Q: What does r2SCAN+D3(BJ) give for SrV2O6 (C2/m, no. 12) (ε_biax = +0.8% in the (010) plane)?
A: The volume is 13.0 Å³/atom.
Measurements on unstrained SrV2O6 (Pnma) find a volume of 12.49 Å³/atom (diffraction).